DFT results

We ran DFT (PBE) on rock salt AgBr and found that its mean atomic volume is 25 A^3/atom. Measurements on AgBr (Fm-3m) find a volume of 24.04 Å³/atom (diffraction). We ran HSE06+D3 on Cs2HfF6 [P-3m1] and found that its mean atomic volume is 19 A^3/atom. When Cs2HfF6 (P-3m1) is measured, the volume is 19.65 Å³/atom (diffraction). We ran PET-MAD (a learned potential that was trained on r2SCAN), at its own relaxed structure and not DFT's on C40 TaSi2 [P6_422] and found that its mean atomic volume is 14 A^3/atom. When it is measured, the volume is 14.47 Å³/atom (diffraction). When Na3VB6O13 [P2_12_12_1] is calculated with r2SCAN meta-GGA, the mean atomic volume is 11 A^3/atom. In the lab, it shows a volume of 10.77 Å³/atom (273 K, diffraction).